delafossite copper indium oxide (uniaxially strained by +0.75% along [11-20]) was studied in HSE06 hybrid DFT, where its frequency of the lowest Γ-point optical mode (negative values denote imaginary frequencies) equals 125.8 cm⁻¹.
Within evGW0@PBEsol, Li2YBiTe4 (No. 10) is found to have a theoretical Eg^dir of 2.099 eV.
BaScGaTe4 (No. 111) was studied in DFT (PBEsol), where its static k value equals 12.
In2Ga3P4As (R3m) was studied in HSE06 hybrid DFT, where its theoretical energy band gap equals 1.0 eV.
Within DFT (PBEsol), Nb4AuZnC2 (No. 187) is found to have a c33 of 285.5 GPa, a c44 of 86.82 GPa, a ν_VRH of 0.292, a polycrystalline P-wave velocity of 5.765 km/s, a shear sound speed (polycrystalline) of 3.126 km/s and a Debye temperature from elastic constants of 426.5 K.
Within SevenNet-l3i5 (machine-learned potential), LaYCN2O2 (P3m1) is found to have a bulk elastic modulus of 110 GPa.
CuNbO3 (No. 148) was studied in DFT (PBEsol) (remark: doubtful), where its static k value equals 30.
gray antimony (Sb) (under biaxial strain of -1.5% in the (10-10) plane) was studied in HSE12s, where its DOS within ~0.2 eV of EF equals 0.055 states/eV per atom, its E_strain equals 2.766 meV atom⁻¹ and its mean in-plane stress (negative in compression) equals -0.894 GPa.
GaBP2 (No. 156) (under biaxial strain of +0.8% in the (10-10) plane) was studied in PBEsol on HSE06 bands+SOC (remark: doubtful), where its cross-plane electron mobility (normal to the strained plane, 300 K) equals 353.2 cm²/(V s).
Within HSE06+D3(BJ), NbS2IBr (No. 2) (in the NbSe2IBr lattice) is found to have a theoretical energy band gap of 2.2 eV.
Within PET-OMAD-S (machine-learned potential), Li4Ba3SrP4 (No. 12) is found to have a G_VRH of 29.63 GPa, a modulus of elasticity (Hill average) of 70.97 GPa, a maximum zone-centre phonon frequency ω_max of the modelled cell of 384.6 cm⁻¹, an E_mix (ref. LiBaP and LiSrP, both P63/mmc) of 4.994 meV atom⁻¹, a ν_VRH of 0.197 and a polycrystalline P-wave velocity of 4.574 km/s.
dolomite-type BaB2SnO6 (under biaxial strain of -0.5% in the (0001) plane) was studied in r2SCAN meta-GGA, where its frequency of the lowest Γ-point optical mode (negative values denote imaginary frequencies) equals 93.95 cm⁻¹, its ⟨ε∞⟩ equals 3.041, its directionally averaged long-wavelength refractive index equals 1.744 and its refractive index difference ne − no equals -0.096.
BaGa2Se2Te2 (No. 66) was studied in r2SCAN meta-GGA (remark: doubtful: two programs disagree under PBEsol), where its hole eff. mass (directional harmonic avg.) equals 0.660 m0.
LiSr2AgP2 (No. 187) was studied in BEEF-vdW, where its formation energy from the elements equals -0.9 eV/atom.
Within PET-OMat-S (machine-learned potential), InAl3As4 (No. 156) is found to have a cell volume per atom of 25 A^3/atom.
MgHg2ZnTe4 (No. 115) was studied in MS-B86bl, where its me* equals 0.05 m0.
KInSiGeO6 (No. 5) was studied in DFT (PBEsol) (remark: doubtful), where its hole eff. mass (directional harmonic avg.) equals 3.690 m0.
Within r2SCAN meta-GGA, Ba3Lu2O7 (No. 139) (P = 6 GPa) is found to have a frequency of the lowest Γ-point optical mode (negative values denote imaginary frequencies) of 61.68 cm⁻¹.
YPtNi (Imma) was studied in r2SCAN+rVV10, where its cell volume per atom equals 17 A^3/atom.
When Si3N4 (β, P63/m) is measured, the refractive index is 2.05 (at 589 nm, least principal value, depends strongly on additives or impurities). When unstrained Si3N4 (P63/m) is measured, the electronic permittivity is 4. beta-silicon nitride (uniaxially strained by -0.75% along [11-20]) was studied in r2SCAN+D3(BJ), where its ⟨ε∞⟩ equals 4.002 and its directionally averaged long-wavelength refractive index equals 2.000.
Within r2SCAN meta-GGA, NaBa4AuC2O10 (No. 121) (P = 12 GPa) is found to have a frequency of the lowest Γ-point optical mode (negative values denote imaginary frequencies) of 43.46 cm⁻¹, a ⟨ε∞⟩ of 3.610, a directionally averaged long-wavelength refractive index of 1.900 and a refractive index difference ne − no of -0.026.
YZnAsO (R-3m) was studied in DFT (PBEsol) (remark: without LO-TO splitting), where its highest phonon wavenumber at q = 0 (without LO–TO splitting) equals 453 cm⁻¹.
TaTiWMo (P4mm) was studied in PET-OMat-S (machine-learned potential), where its cell volume per atom equals 16 A^3/atom.
W2TiSi2C5 (No. 160) was studied in r2SCAN meta-GGA, where its DOS within ~0.2 eV of EF equals 0.335 states/eV per atom.